formula  space group  system  measured  functional  max. principal κL (300 K, BTE, r2SCAN) [W/m·K]  κL (avg., isotopically pure, 300 K, r2SCAN-BTE) [W/m·K]  relative weight of four-phonon processes in the scattering of heat-conducting phonons at 300 K (r2SCAN Boltzmann transport) [%]  κ-weighted median phonon MFP (r2SCAN, BTE, 300 K) [nm]  BTE-calculated LTC along the a axis at 300 K using r2SCAN [W/m·K]  κph(300 K) parallel to b from the Peierls–Boltzmann equation at the r²SCAN level [W/m·K]
Cu2MgGeTe4  No. 121  temperature: 300  -  r2SCAN  6.81  6.51  17.1  108.0  6.81  6.81
aluminium tantalate  No. 109  temperature: 300  AlTaO4 (C2/m): thermal conductivity 3.9 W/(m K) (polycrystal, 94.5% dense, 298 K, laser flash with DSC heat capacity)  r2SCAN  11.03  10.90  4.3  40.1  11.03  11.03